DFT results

## ZrPt2S6 [#12], uniaxial ε_[010] = -1.5%, ε⊥ = 0
HSE06+D3 results
calculated minimum vertical band gap: 1.920 eV
energy difference ΔE with respect to the unstrained lattice: 2.776 meV per atom
longitudinal stress in uniaxial tension (+) or compression (−): -2.828 GPa

## Sr6SnSiNF [F-43m]
PBEsol results
cell volume per atom: 27 Å^3/atom

## chalcopyrite copper gallium telluride, +0.5% axial strain in the [110] direction
PBEsol results
calculated minimum vertical band gap: 0.325 eV
experiment: unstrained CuGaTe2 (chalcopyrite, I-42d): band gap 1.23 eV

## manganese distannide [#140], biaxially strained by +2.4% in the (110) plane, cell otherwise fixed
PBEsol results
net spin moment: 0.8 μB per atom

## TaPt4Ni4 [#139]
AM05 results
density of electronic states g(E) within roughly 0.2 eV on either side of the Fermi level: 1.171 states/eV per atom
spin polarization near the Fermi level: -23.62 %
largest on-site spin moment: 0.203 μB

## Au6BBi2 [#225]
TM results
remark: doubtful
density of electronic states g(E) within roughly 0.2 eV on either side of the Fermi level: 0.380 states/eV per atom

## Y3Sc2Ga2N7 [I4/mmm], on the lattice of Y3Sc2In2N7
PBEsol results
calculated electronic band gap: 0.2 eV

## RbNCO [#160]
PBEsol results
lowest optical phonon frequency at Γ (imaginary shown as negative): 100.9 cm^-1
mean clamped-ion dielectric constant: 2.071
mean long-wavelength refractive index: 1.439
ne − no: 0.213

## Ni2CoAl3 [P3m1]
r2SCAN+SOC results
density of electronic states g(E) within roughly 0.2 eV on either side of the Fermi level: 0.592 states/eV per atom
largest on-site spin moment: 1.672 μB
largest absolute orbital contribution to an atom's magnetic moment: 0.075 μB

## Cd4ZnS5 [#160], biaxially strained by +2.4% in the (0001) plane, cell otherwise fixed
Stillinger-Weber (force field) results
energy difference ΔE with respect to the unstrained lattice: 13.82 meV per atom
average in-plane stress (tensile positive): 3.732 GPa

## CdSn3S3Te [#160]
PET-OMat-S (machine-learned potential) results
formation energy: -0.4 eV atom⁻¹

## Co6PtGe4 [P3m1]
vdW-DF2 results
remark: doubtful: it includes the strain energy of another functional's geometry
formation energy: 0.3 eV atom⁻¹

## La5Cd2Sn [#140]
HSE06 results
cell volume per atom: 33 Å^3/atom

## MoPt2Co [#63]
MACE-MPA-0 (machine-learned potential) results
bulk modulus B0: 270 GPa

## TiNb2Ge [Cmcm]
HSE06 results
bulk modulus B0: 174 GPa

## α-cristobalite silica
HSE06 results
lattice constant a: 5.072 angstrom
unit-cell edge length c: 7.092 angstrom
density: 2.187 g/cm³
mean NN distance: 1.609 angstrom
shortest Si–neighbor distance in the first coordination shell: 1.609 angstrom
longest Si bond length in the first coordination shell: 1.609 angstrom
experiment: a = 4.97, c = 6.92 Å (α cristobalite), density 2.26 g/cm³ (cristobalite, X-ray density, phase in fly ash sintered at 1200 C, X-ray diffraction)

## Fe4N3 [#139]
PBEsol results
cell volume per atom: 9 Å^3/atom

## 2H-MoSSe
optB88-vdW results
calculated electronic band gap: 0.8 eV
experiment: MoSSe (P3m1): optical gap 1.68 eV (film, 1 layer, photoluminescence)

## Pt3Rh3Al2 [#47]
HSE06 results
cell volume per atom: 14 Å^3/atom

## Na3GaI4 [#139], -3% axial strain in the [110] direction
PBEsol results
cell volume per atom: 33 Å^3/atom

## Zr2WSi2 [#127]
HSE06 results
density of electronic states g(E) within roughly 0.2 eV on either side of the Fermi level: 0.242 states/eV per atom

## Ag4In4Se5S3 [#1], (001)-plane biaxial strain: -1%
HSE06 results
longest S bond length in the first coordination shell: 2.597 angstrom
strain component in the direction normal to (001): 1.137 %

## CdZn3S2Se2 [Pmm2]
r²SCAN results
directionally averaged hole effective mass (harmonic mean): 0.365 m_e
GH: 26.79 GPa
polycrystalline Young's modulus (Hill): 70.93 GPa
VRH Poisson's ratio: 0.324
longitudinal sound velocity vl (polycrystalline): 4.582 km s⁻¹

## Ca4AgSnN2 [Amm2], +1.2% uniaxial strain along [001]
PET-OMAD-S (machine-learned potential) results
cell volume per atom: 21 Å^3/atom